Crystal, Space group, Case, experimental value, Theory, Remark, Result
RuCuAl, F-43m, -, -, LAK, -, computed gap between filled and empty levels 0.000 eV
Rh3Cu3S8, R-3m, -, -, optB88-vdW, -, density of states within about 0.4 eV of the Fermi level 0.644 states/eV per atom
Sr6Si2SO, C2/m, -, -, MS1, -, formation energy -1.15 eV per atom
Ruddlesden-Popper K3Ni2F7, -, "Se atom occupying a F lattice site (site 3 of 3), 1 in 14", -, r²SCAN, not the ground state, substitution energy 6.18 eV
Sc2AuAg3, P4mm, "Pb atom occupying an Ag lattice site (next to 5 Ag and 5 Sc), 1 in 12", -, MACE-MPA-0 (machine-learned potential), -, substitution energy 0.68 eV
Bi2InSbSTe5, Pm, -, -, r²SCAN+rVV10, -, hole mass (harmonic mean over directions) 0.256 m_e
Ga3Al4P6As, R3m, "neutral Cu interstitial defect, 56-atom cell", -, r²SCAN, -, computed widest gap near the Fermi level 1.017 eV; computed gap between filled and empty levels 0.000 eV
antifluorite Mg2Ge, Fm-3m, "(111) surface plane, 3.7 Å film", -, LDA, -, ionization potential 3.68 eV
Ag2CdGeTe3S, P1, -, -, mTASK, -, hole mass (harmonic mean over directions) 0.281 m_e
Te2As2S, C2/m, -, -, rVV10, -, bulk modulus 38 GPa
LaCuOTe, P4/nmm, "neutral La-site vacancy, 32-atom cell, from the pure elements", -, SevenNet-0 (machine-learned potential), -, formation energy 6.65 eV
Sr2LaIr6Si6, Fmmm, -, -, r²SCAN, -, density of states within about 0.4 eV of the Fermi level 0.288 states/eV per atom; energy of mixing from SrIr2Si2 and LaIr2Si2 in the I4/mmm structure 0.112 meV/atom
PdPb4, Ccce, -, -, GGA-PBEsol, -, density of states within about 0.4 eV of the Fermi level 0.449 states/eV per atom
Mg4Pb4TeS3Se4, P1, -, -, SevenNet-l3i5 (machine-learned potential), -, transverse speed of sound in a polycrystal 1.905 km/s; elastic Debye temperature 215.8 K
Ba2CuZn, P63/mmc, -, -, GGA-PBEsol, -, elastic constant C33 17.78 GPa; elastic constant C44 4.73 GPa; Poisson's ratio (Hill average) 0.321; longitudinal speed of sound in a polycrystal 2.290 km/s; transverse speed of sound in a polycrystal 1.176 km/s; elastic Debye temperature 119.5 K
VSn2Se6, R-3, "sheet, 2 layers", -, r²SCAN+D3(BJ), not the ground state; doubtful, work function 5.85 eV
Zr3PtNi2Zn3, P31m, "neutral Ni-on-Zr antisite, 27-atom cell", -, HSE, -, density of states within about 0.4 eV of the Fermi level 0.530 states/eV per atom
MgPtIn, I4mm, "(100) surface, 15.6 Å film", -, GGA-PBEsol, -, work function 3.97 eV
CrMn2C, Cmcm, "neutral Mn-site vacancy, 24-atom cell, from the pure elements", -, HSE, doubtful: it includes the strain energy of another functional's geometry, formation energy 0.09 eV
IrRhZnAl, F-43m, "(110) surface plane, 10.5 Å film", -, OFR2, -, density of states within about 0.2 eV of the Fermi level 0.398 states/eV per atom
MgCd2ZnSe4, P-42m, "neutral Cd self-interstitial, 32-atom cell, from the pure elements", -, HSE, -, formation energy 2.69 eV
Ni3Sb4O6F6, I-43m, -, "a = 8.078 Å (293 K, diffraction)", HSE, not the ground state, lattice constant a 8.128 Å
Ti4Nb4Ir, I4/mmm, -, -, HSE, -, computed band gap 0.00 eV
Sc2ZrCoCu2Al3, Amm2, "(010) surface, 5.7 Å film", -, r²SCAN, -, mean distance to the nearest neighbour 2.476 Å; distance between the film's outermost nuclei 4.270 Å; shortest distance between two atoms 2.418 Å